First-principles data

At the PET-MAD-S 1.6 (machine-learned potential) level, intermetallic AgCu<sub>2</sub>In in F-43m (at 2 GPa) shows a mean atomic volume of 15.1 Å³ per atom.
According to rev-vdW-DF2, W<sub>3</sub>MoSe<sub>4</sub>Te<sub>4</sub> in P3m1 (-2% biaxial strain in the (0001) plane) has a mean atomic volume of 22.3 Å³ per atom.
At the EAM (force field) level, intermetallic AlCoPtNi in Pmm2 shows a mean atomic volume of 13.1 Å³ per atom.
According to PW91, intermetallic CoPd in R-3m has a mean atomic volume of 13.4 Å³ per atom.
At the PBEsol level, Mg<sub>2</sub>OS in P-6m2 (at 10 GPa) shows a mean atomic volume of 12.4 Å³ per atom.
At the r²SCAN level, tungsten molybdenum carbide (W<sub>4</sub>MoC<sub>5</sub>) in Cm (at 20 GPa) shows a mean atomic volume of 10.0 Å³ per atom.
According to LDA, copper zinc oxide (Cu<sub>2</sub>Zn<sub>3</sub>O<sub>5</sub>) in R3m (remark: doubtful) has a mean atomic volume of 11.2 Å³ per atom.
According to PBE, cadmium zinc germanide (CdZnGe) in P-6m2 (at 8 GPa) has a mean atomic volume of 17.6 Å³ per atom.
At the optB86b-vdW level, intermetallic CsRb in P4/mmm (-2.4% biaxial strain in the (001) plane) (remark: doubtful: it relaxed to a cell whose proportions differ from the given one's by over 8%) shows a mean atomic volume of 93.1 Å³ per atom.
At the Stillinger-Weber (force field) level, Zn<sub>4</sub>STe<sub>3</sub> in Pmm2 shows a mean atomic volume of 26.1 Å³ per atom.
At the PBEsol level, barium calcium titanium oxide (BaCaTi<sub>2</sub>O<sub>6</sub>) in P4/mmm shows a mean atomic volume of 12.0 Å³ per atom.
At the GFN1-xTB (tight binding) level, Ga<sub>4</sub>P<sub>3</sub>As in Amm2 shows a mean atomic volume of 22.8 Å³ per atom.
According to PBE, tantalum rhenium molybdenum phosphide (TaReMo<sub>2</sub>P<sub>4</sub>) in Pmm2 (+2% biaxial strain in the (001) plane) has a mean atomic volume of 15.1 Å³ per atom.
At the PBE level, gallium cerium oxide (Ga<sub>3</sub>CeO<sub>4</sub>) in Amm2 (at 15 GPa) shows a mean atomic volume of 12.1 Å³ per atom.
At the PBE+D3(BJ) level, VPtS<sub>2</sub>Se<sub>2</sub> in P-3m1 (-1.6% biaxial strain in the (0001) plane) shows a mean atomic volume of 18.5 Å³ per atom.
According to MACE-MPA-0 (machine-learned potential), cobalt platinum nickel silicide (CoPtNi<sub>6</sub>Si<sub>4</sub>) in Pm (+0.8% uniaxial strain along [010]) has a mean atomic volume of 11.4 Å³ per atom.
At the PET-MAD-S 1.6 (machine-learned potential) level, lanthanum zirconate in Fd-3m (-3% uniaxial strain along [110]) shows a mean atomic volume of 14.1 Å³ per atom. Experimentally, unstrained La2Zr2O7 (Fd-3m) has a volume of 14.35 Å³/atom (diffraction).
According to PBEsol, MnVNP in Cc (+0.8% biaxial strain in the (001) plane) has a mean atomic volume of 10.9 Å³ per atom.
According to r²SCAN+D3(BJ), BiSbS3 in Immm has a mean atomic volume of 24.6 Å³ per atom.
According to PET-MAD-S 1.6+D3(BJ) (machine-learned potential), antimony(III) telluride in R-3m (at 1 GPa) has a mean atomic volume of 31.8 Å³ per atom. Experiment gives Sb2Te3 (R-3m) at ambient pressure a volume of 31.97 Å³/atom (302 K, diffraction).
At the PBEsol level, intermetallic Ni<sub>2</sub>InSn in P4mm (at 4 GPa) shows a mean atomic volume of 15.5 Å³ per atom.
According to PBEsol, intermetallic Fe<sub>2</sub>PdPtNi<sub>4</sub> in Pmm2 has a mean atomic volume of 11.9 Å³ per atom.
According to PBEsol, cadmium zinc telluride (CdZnTe<sub>2</sub>) in Cm (-3% biaxial strain in the (001) plane) has a mean atomic volume of 30.0 Å³ per atom.
At the SevenNet-l3i5 (machine-learned potential) level, indium gallium nitride (InGaN<sub>2</sub>) in P3m1 (-1% uniaxial strain along [11-20]) shows a mean atomic volume of 13.8 Å³ per atom.